Calculated properties

At the DFT (r2SCAN) level, Y2Si [R-3m] shows a density ρ of 3.775 g/cc, an average nearest-neighbour interatomic distance of 2.844 Å, an a of 4.123 Å, a cell parameter along the c axis of 18.46 Å and an average Si-site bond length (6 nearest neighbors) of 2.844 Å.

According to HSE06@PBE, rutile germania [P42/mnm] (at a pressure of 4 GPa) has a calculated direct gap Eg,dir of 3.640 eV. As measured, GeO2 (rutile, P42/mnm) at ambient pressure has a band gap of 4.68 eV.

At the DFT-LDA level, C2TaV [P-6m2] shows a density of states within about 0.2 eV of the Fermi energy of 0.940 states/eV per atom and a mean Fermi velocity ⟨vF⟩ of 2.798 10⁵ m/s.

At the PBE0@PBE level, alpha-germanium telluride [R3m] (+1% equibiaxial strain in (11-20)) shows a calculated Eg of 1.07 eV. Experimentally, unstrained GeTe (distorted rock salt, R3m) has a band gap of 0.6 eV.

According to DFT (r2SCAN), CsCl-type MgPd has a density of states within about 0.2 eV of the Fermi energy of 0.408 states/eV per atom, an isotropically averaged Drude plasma energy of 7.793 eV and a product of resistivity and electron mean free path, averaged over directions of 8.085 10⁻¹⁶ Ω m².

According to AM05, MoRu3 [Pm-3m] has an atomic volume of 13.8 Å3/atom.

According to DFT (PBE), hcp cadmium has an atomic volume of 22.8 Å3/atom. Experimentally, it has a volume of 21.59 Å³/atom (diffraction).

At the PBE+D3 level, c-boron nitride (+3% equibiaxial strain in (110)) shows an atomic volume of 6.2 Å3/atom. Experiment gives unstrained BN (F-43m) a volume of 5.91 Å³/atom (diffraction).

According to DFT (PBEsol), β-beryllium oxide (applied [100]–[001] shear of +0.75%) has an average nearest-neighbour interatomic distance of 1.617 Å, a shortest bond length from Be to its first coordination sphere of 1.617 Å and a longest Be–X distance (X = first-shell neighbor) of 1.671 Å.

According to PET-OMAD-S (machine-learned potential), beta-cristobalite silica [I-42d] (-1.5% equibiaxial strain in (001)) has a strain energy per atom of 0.844 meV atom⁻¹ and an average in-plane normal stress (+ tensile, − compressive) of -0.591 GPa.

According to DFT-LDA, BiCuMg [F-43m] (fixed MgCuSn cell) (remark: without LO-TO splitting) has a highest phonon wavenumber at q = 0 (without LO–TO splitting) of 238 cm⁻¹.

At the DFT (r2SCAN) level, gallium (Ga) [Cmce] (-1% uniaxial deformation along [100]) shows an atomic volume of 19.1 Å3/atom. In the lab, unstrained Ga (Cmce) shows a volume of 19.47 Å³/atom (diffraction).

At the DFT (PBEsol) level, CsCl-type ruthenium aluminide (-1% equibiaxial strain in (001)) shows a bulk resistivity at room temperature of 6.5 micro-ohm cm. Measurements on unstrained RuAl (Pm-3m) find a resistivity of 14.3 μΩ cm (polycrystal, 300 K, van der Pauw).

At the r2SCAN+D3(BJ) level, Ag3Sn [Pm-3m] shows an atomic volume of 18.4 Å3/atom. Measurements on Ag3Sn (Pmmn) find a volume of 18.49 Å³/atom (diffraction).

According to DFT (r2SCAN), D022 NbPd3 [I4/mmm] has a ρλ figure of merit for basal-plane transport of 11.68 10⁻¹⁶ Ω m² and an out-of-plane (c-axis) ρλ product of 19.77 10⁻¹⁶ Ω m².

According to DFT (PBE), Ge3Si [P-4m2] (+3% equibiaxial strain in (001)) (remark: doubtful: the gap is so narrow that the bands may be crossed or inverted) has a calculated Eg of 0.02 eV.